DFT results

SevenNet-0 (machine-learned potential) gives PZT 50/50 in Pmm2 (remark: without LO-TO splitting) a highest zone-center phonon of 714 cm⁻¹.
PET-OMat-S (machine-learned potential) gives the hafnium molybdenum silicide HfMoSi in F-43m (remark: without LO-TO splitting) a highest zone-center phonon of 213 cm⁻¹.
MACE-MPA-0 (machine-learned potential) predicts that an atomically thin sheet of tantalum diselenide (+1.5% uniaxial strain along the shortest lattice vector, other dimensions fixed) (remark: without LO-TO splitting) has a highest zone-center phonon of 245 cm⁻¹.
DFT-PBE predicts that InGaSb2 in P3m1 (remark: without LO-TO splitting) has a highest zone-center phonon of 195 cm⁻¹.
Experiment gives GaAs (P63mc) a highest zone-centre phonon of 267 cm⁻¹ (nanostructure, Raman scattering at room temperature). DFT (r2SCAN) predicts that wurtzite GaAs in P63mc (remark: without LO-TO splitting) has a highest zone-center phonon of 266 cm⁻¹.
DFT-PBEsol predicts that PdAu in Pm-3m (on the lattice of PdCu) (remark: without LO-TO splitting) has a highest zone-center phonon of 269 cm⁻¹.
PET-OMat-S (machine-learned potential) predicts that Sc$_2$BN$_3$ in C2/m (remark: without LO-TO splitting) has a highest zone-center phonon of 1208 cm⁻¹.
DFT-PBEsol predicts that an atomically thin sheet of WSSe (-0.8% equibiaxial in-plane strain) (remark: without LO-TO splitting) has a highest zone-center phonon of 422 cm⁻¹.
Experiment gives unstrained InP (zinc blende (B3), F-43m) a highest zone-centre phonon of 306.9 cm⁻¹ (confocal micro-Raman). PET-OMAD-S+D3(BJ) (machine-learned potential) gives cubic indium phosphide in F-43m ((001)-plane biaxial strain: +1%) (remark: without LO-TO splitting) a highest zone-center phonon of 305 cm⁻¹.
DFT-PBE predicts that zircon-type scandium phosphate ((001)-plane biaxial strain: +2%) (remark: without LO-TO splitting) has a highest zone-center phonon of 1018 cm⁻¹.
DFT-PBE gives zinc metatitanate in Pna2$_1$ ((001)-plane biaxial strain: +3%) (remark: without LO-TO splitting) a highest zone-center phonon of 748 cm⁻¹.
DFT (r2SCAN) predicts that the sodium bismuth selenide NaBiSe$_2$ in R-3m (remark: without LO-TO splitting) has a highest zone-center phonon of 169 cm⁻¹.
PET-MAD-S 1.6 (machine-learned potential) gives PbSnPF in Amm2 (remark: doubtful: it relaxed to a cell whose proportions differ from the given one's by over 8%; without LO-TO splitting) a highest zone-center phonon of 317 cm⁻¹.
Measurements on Ge (Fd-3m) find a highest zone-centre phonon of 300 cm⁻¹ (at room temperature, by Raman spectroscopy, on intrinsic Ge). DFT (r2SCAN) predicts that 4H-germanium ([1-100]–[11-20] shear strain: +3.6%) (remark: without LO-TO splitting) has a highest zone-center phonon of 300 cm⁻¹.
DFT-PBE predicts that Sr$_2$SiCO$_6$ in R32 (remark: without LO-TO splitting) has a highest zone-center phonon of 1349 cm⁻¹.
EAM (force field) gives Ti3MoCo2 in Fmm2 (remark: doubtful: it relaxed to a cell whose proportions differ from the given one's by over 8%; without LO-TO splitting) a highest zone-center phonon of 344 cm⁻¹.
DFT-PBEsol predicts that ThSbSe in P4/nmm (remark: without LO-TO splitting) has a highest zone-center phonon of 175 cm⁻¹.
DFT-PBEsol predicts that thenardite-type silver sulfate (remark: without LO-TO splitting) has a highest zone-center phonon of 1033 cm⁻¹.
DFT-PBE predicts that an atomically thin sheet of platinum ditelluride (remark: without LO-TO splitting) has a highest zone-center phonon of 176 cm⁻¹.
DFT (LDA) predicts that the hafnium molybdenum nitride HfMoN$_2$ in P-3m1 (remark: without LO-TO splitting) has a highest zone-center phonon of 595 cm⁻¹.
PET-OMat-S (machine-learned potential) predicts that Ti3Co3SiGe2 in P-62m (remark: without LO-TO splitting) has a highest zone-center phonon of 400 cm⁻¹.
DFT-PBEsol predicts that iron palladium in Pm-3m (remark: not the ground state; without LO-TO splitting) has a highest zone-center phonon of 188 cm⁻¹.
DFT-PBEsol predicts that ilmenite-type LiAsO3 in R-3 (+1.6% biaxial strain in the (0001) plane) (remark: without LO-TO splitting) has a highest zone-center phonon of 699 cm⁻¹.
DFT-PBE gives hcp zirconium (remark: without LO-TO splitting) a highest zone-center phonon of 149 cm⁻¹.